First-principles data

W2TiSiC4 in P3m1, +1% biaxial strain in the (0001) plane | HSE06 | V/N: 12 Å³ per atom
monoclinic B5N2PAs2 in Cm | r2SCAN | V/N: 10 Å³ per atom
LiSO3F in C2/m, +1.5% biaxial strain in the (001) plane | HSE06+D3(BJ) | V/N: 13 Å³ per atom [expt.: unstrained LiSO3F (C2/m): volume = 13.50 Å³/atom (diffraction)]
orthorhombic Al2GaIn2Sb5 in Imm2 | SCAN+rVV10 | V/N: 31 Å³ per atom
orthorhombic ZnLi2Br2Cl2 in Cmm2 | r2SCAN+D3(BJ) | V/N: 24 Å³ per atom
hexagonal Zn2La2I in P-6m2 | SCAN | V/N: 28 Å³ per atom
Ba2Ag5SbSe5S in Cm | BEEF-vdW | V/N: 27 Å³ per atom
trigonal SnPb5S4Se2 in P-3m1, (11-20) in-plane biaxial strain of +2.4% | r2SCAN | V/N: 28 Å³ per atom
LaCr2Ge2C in P4/mmm | HSE06 | V/N: 16 Å³ per atom
tetragonal YSeF in P4/nmm | rev-vdW-DF2 | V/N: 18 Å³ per atom [expt.: YSeF (Pnma): volume = 21.28 Å³/atom (diffraction)]
LiMgHgBi in F-43m | WC | V/N: 22 Å³ per atom
zincblende InSb in F-43m, (001) in-plane biaxial strain of +3% | r2SCAN | V/N: 36 Å³ per atom [expt.: unstrained InSb (F-43m): volume = 34.12 Å³/atom (diffraction)]
orthorhombic NiSr2Si3 in Pmm2 | SevenNet-l3i5 (machine-learned potential) | V/N: 22 Å³ per atom
MgCd2S2Te in P3m1, at 1.5 GPa | HISS | V/N: 27 Å³ per atom
Sc2SnP in R-3m | LDA | V/N: 20 Å³ per atom
Zr2Au3In2 in R-3m | PBEsol | V/N: 21 Å³ per atom
ZnN6 in P21/c | PET-OMAD-S+D3(BJ) (machine-learned potential) | V/N: 13 Å³ per atom
CsCl-type LiPd in Pm-3m | BEEF-vdW | V/N: 14 Å³ per atom [expt.: volume = 13.19 Å³/atom (diffraction)]
cubic NiSi2 in Fm-3m | PBEsol | V/N: 13 Å³ per atom [expt.: volume = 13.17 Å³/atom (diffraction)]
TaW2Mo in Pm | PET-OMAD-S (machine-learned potential) | V/N: 16 Å³ per atom
Re3Al2Si4 in C2 | PET-MAD-S 1.6 (machine-learned potential) | V/N: 13 Å³ per atom
rhombohedral RbCsS in R-3m | PET-OMAD-S (machine-learned potential) | V/N: 40 Å³ per atom
monoclinic Cd2BaCs2O4 in C2/m | MS1 | V/N: 23 Å³ per atom
orthorhombic Al3GaAs3Sb in Amm2 | GFN1-xTB (tight binding) | V/N: 23 Å³ per atom
tetragonal RuCo2Si2 in I4/mmm, (001) in-plane biaxial strain of +1% | r2SCAN | V/N: 12 Å³ per atom
tetragonal Ti2Zr2GeSi in P4mm | HSE06 | V/N: 18 Å³ per atom
monoclinic ZnAuPd in Cm, (001) in-plane biaxial strain of -0.75% | PBEsol | V/N: 15 Å³ per atom
tetragonal GaInLi2Se4 in I-4 | PBEsol | V/N: 24 Å³ per atom
Ga4PAs2Sb in R3m | PBEsol | V/N: 23 Å³ per atom
Mg3ZnO2S2 in Pmm2 | mBEEF | V/N: 14 Å³ per atom
Zr6ScGa2C3 in C2/m | BEEF-vdW | V/N: 18 Å³ per atom
tetragonal ZnCu3 in I4/mmm | HSE06 | V/N: 12 Å³ per atom